| Compound | Space group | System | Functional | Volume [Å³ per atom] | experiment |
|---|---|---|---|---|---|
| AuPt2 | #164 | - | DFT-PBEsol | 15.6 | - |
| GaAl2Sb3 | P3m1 | at 2 GPa | DFT-r2SCAN | 28.4 | - |
| Ta2Ti3Ni | #166 | - | MACE-MPA-0 (machine-learned potential) | 16.0 | - |
| Ni2Si | P-62m | - | r2SCAN+rVV10 | 10.6 | Ni2Si (P63/mmc): volume 10.22 Å³/atom (diffraction) |
| Ba2Ag2S2Se | #12 | - | DFT-PBEsol | 27.2 | - |
| Ag2CdGeS2Te2 | #42 | - | DFT-PBEsol | 26.4 | - |
| ScGaN2 | #166 | uniaxially strained by -1% along [0001] | DFT-r2SCAN | 10.4 | - |
| CdZn2Se2Te | #156 | - | PET-OMAD-S (machine-learned potential) | 26.0 | - |
| BaCa3Se4 | P4/mmm | - | SG4 | 28.2 | - |
| tin monosulfide | #36 | at 1 GPa | r2SCAN+rVV10 | 23.9 | SnS (Pnma) at ambient pressure: volume 24.31 Å³/atom (diffraction) |
| Ga3Al2Bi3Sb2 | C2 | +0.8% biaxial strain in the (001) plane | DFT-r2SCAN | 31.2 | - |
| In3AsS2 | C2/m | - | DFT-r2SCAN | 22.5 | - |
| TaPtGa | P63/mmc | - | DFT-r2SCAN | 15.7 | - |
| WIn2SbO8 | Cmmm | - | MS1 | 12.6 | - |
| K2Cs2SSe | P4mm | - | DFT-r2SCAN | 40.0 | - |
| HfZrPd4 | #65 | - | DFT-PBEsol | 16.6 | - |
| Au2InGaTe4 | I-42m | - | DFT-r2SCAN | 31.7 | - |
| Zr6Nb | #148 | - | DFT-PBEsol | 21.4 | - |
| Ti2S2SeTe | P3m1 | - | vdW-DF3-opt2 | 21.2 | - |
| TiMoN | Imma | - | WC | 11.9 | - |
| lanthanum oxyselenide | #164 | - | HSEsol | 20.1 | volume 20.44 Å³/atom (diffraction) |
| AgSn4 | Ccce | - | optB86b-vdW | 25.7 | - |
| AgCd2AlSe4 | #121 | - | r2SCAN+D3(BJ) | 26.3 | - |
| MgCd2InPd6Si2 | R3m | - | mBEEF | 16.1 | - |
| calcium metagermanate perovskite | #62 | uniaxially strained by -0.5% along [001] | DFT-PBEsol | 10.4 | unstrained CaGeO3 (Pnma): volume 10.32 Å³/atom (diffraction) |
| AlVO4 | C2/m | - | DFT-r2SCAN | 11.0 | - |
| Ge8SiC | #44 | -1.2% (001) biaxial strain | DFT-PBEsol | 19.8 | - |
| GeBiSe3 | #162 | - | DFT (LDA) | 26.3 | - |
| HfSi5C4Ge2 | P3m1 | - | MS1 | 14.1 | - |
| Zr4CN | Cmmm | +2% biaxial strain in the (010) plane | DFT-PBEsol | 16.6 | - |
| Nb6WAl | Pm-3 | - | PET-MAD-S 1.6 (machine-learned potential) | 17.7 | - |
| WPt3Cu2 | #123 | - | DFT-r2SCAN | 14.1 | - |